Computed values

Compound & Space group & System & Theory & Result & observed \\
\hline
cuprite (Cu$_2$O) & - & +3% (001) biaxial strain & DFT (PBE) & volume 13.4 Å³/atom & unstrained Cu2O (Pn-3m): volume = 12.97 Å³/atom (diffraction) \\
orthorhombic niobium tungsten silicide NbW$_3$Si$_4$ & Pmm2, no. 25 & - & PET-OMAD-S (machine-learned potential) & lowest optical phonon at the zone centre (negative if imaginary) 96.61 cm⁻¹ & - \\
trigonal CdHgSeTe & P3m1, no. 156 & shear strain of +6.75% between the [0001] and [11$\bar{2}$0] directions & r2SCAN meta-GGA & energy relative to the unstrained cell 5.094 meV/atom; shear stress 0.743 GPa & - \\
In4GaAlN6 & Cm & +1% uniaxial strain along [001] & revPBE & calculated smallest direct gap 0.306 eV & - \\